K2Cu3RhO6 (R-3m, rhombohedral) by r²SCAN -> calculated density 4.16 g/cc, E_hull (compound itself excluded from the hull) 19 meV per atom, crystal binding energy relative to isolated atoms 4.04 eV atom⁻¹, DOS at EF 0.54 per eV per atom
CsTcCl3 (P63/mmc, hexagonal) by r2SCAN+rVV10 -> E_f -1.38 eV atom⁻¹
RbPbSb (Imm2, orthorhombic) by HSEsol -> computed bandgap energy 0.31 eV
Rb2CuCrCl6 (Fm-3m, cubic) by r2SCAN+U -> calculated density 3.52 g/cc
LiLaSiO4 (Pna21, orthorhombic) by HSE -> computed smallest direct band-gap energy Eg,dir 6.43 eV
NaHgF6 (I-4) by r²SCAN -> computed bandgap energy 0.82 eV
Ca2TiReO6 (P21/m, monoclinic) by r²SCAN -> E_f -2.89 eV atom⁻¹
LaLuO2F2 (P2/c) by GGA-PBEsol -> net magnetization 0.00 μB per atom
ThMn2Si2 (I4/mmm, tetragonal) by PBEsol+DMFT at 600 K with a fixed double counting, paramagnetic -> band gap of the paramagnetic state from DMFT 0.0 eV, largest instantaneous local magnetic moment along one axis from DMFT 3.04 μ_B, maximum persistent local magnetic moment along one axis in the paramagnetic state (DMFT) 2.6 μ_B
double half-Heusler Ti2FeNiSb2 by HSE -> computed smallest direct band-gap energy Eg,dir 1.36 eV
Al2SiCN2 (R3m, rhombohedral) by r²SCAN -> E_f -1.16 eV atom⁻¹
Tl2CdF4 (C2/m) by r²SCAN -> E_f -2.12 eV atom⁻¹
EuCo2Si2 (I4/mmm, tetragonal) by r²SCAN -> net magnetization 1.38 μB per atom
EuVO3 (Pm-3m) by GGA-PBE -> calculated density 7.29 g/cc, E_hull (compound itself excluded from the hull) 7 meV per atom, crystal binding energy relative to isolated atoms 6.10 eV atom⁻¹, DOS at EF 0.93 per eV per atom
SrCrHO2 (P4/mmm, tetragonal) by r2SCAN+U+rVV10 -> computed bandgap energy 1.24 eV
NaGeTaO5 (C2/c) by r²SCAN -> calculated density 5.77 g/cc, E_hull (compound itself excluded from the hull) -10 meV per atom, crystal binding energy relative to isolated atoms 5.89 eV atom⁻¹
MnCoIr2 (P4/mmm, tetragonal) by r²SCAN -> net magnetization 0.11 μB per atom
CaMn2O4 (Pbcm) by r2SCAN+U+rVV10 -> volume 10.8 A^3/atom [lab value: volume 10.91 Å³/atom (300 K, diffraction)]
NaAg3F4 (Pm-3m) by r²SCAN -> E_f -1.57 eV atom⁻¹
PtSeI (P21/m, monoclinic) by r2SCAN+D4 -> E_f -0.27 eV atom⁻¹
W2Ni2OsSi (Cmcm, orthorhombic) by r²SCAN -> E_f -0.21 eV atom⁻¹
Ni3SbO6 (P1), transition: Néel by r2SCAN+U fit to orders, Monte Carlo -> antiferromagnetic ordering temperature T_N by total-energy mapping 146 K
CsAu3Se2 (P-3m1) by GGA-PBE -> calculated density 7.06 g/cc, E_hull (compound itself excluded from the hull) -39 meV per atom, crystal binding energy relative to isolated atoms 3.01 eV atom⁻¹
ZrCl3 (R-3c, rhombohedral) by r2SCAN+D4 -> volume 25.2 A^3/atom [lab value: ZrCl3 (C2/m): volume 40.84 Å³/atom (diffraction)]
BaBiCuTe3 (Cmcm) by HSE -> computed smallest direct band-gap energy Eg,dir 1.53 eV
Lu5Ni13 (R-3m) by GGA-PBE -> calculated density 10.57 g/cc, E_hull (compound itself excluded from the hull) 3 meV per atom, crystal binding energy relative to isolated atoms 5.04 eV atom⁻¹, DOS at EF 1.06 per eV per atom
SrYbSn (Pnma) by GGA-PBE -> calculated density 6.03 g/cc, E_hull (compound itself excluded from the hull) -16 meV per atom, crystal binding energy relative to isolated atoms 2.79 eV atom⁻¹, DOS at EF 0.30 per eV per atom
TiCuSiP (P4/nmm, tetragonal) by r²SCAN -> B0 144 GPa
KRa2Nb3O10 (Pm) by HSE -> computed bandgap energy 2.17 eV
Co4Pt (P63/mmc, hexagonal) by r²SCAN -> net magnetization 1.56 μB per atom
YbMgSi (P-62m, hexagonal) by r²SCAN -> B0 59 GPa
ScF3 (P63/mmc, hexagonal), no spin by r2SCAN+rVV10 -> computed bandgap energy 5.87 eV